Computed values

We ran PBEsol on ordered Sn0.125Si0.375Ge0.5 in I2_12_12_1, no. 24 and found that its lattice constant a is 5.673 Å, its lattice constant b is 5.683 Å and its lattice constant c is 22.67 Å.

We ran PET-OMat-S (machine-learned potential) on the (11-20) surface of PdNiBiSb in P3m1 (6.2 Å film) and found that its surface energy is 0.72 J/m².

When ordered Zr0.5Ti0.5Si2(001) surface in C2/m, no. 12 (thickness t = 7.2 Å) is calculated with r2SCAN, the density of states within about 0.2 eV of the Fermi level is 0.384 states/eV per atom.

We ran LDA on a sheet of orthorhombic GeS in Pnma (4 layers) and found that its ionization potential is 5.10 eV. Experimentally, GeS (orthorhombic (GeS-type, Pnma)) has an ionisation energy of 5.7 eV (photoemission).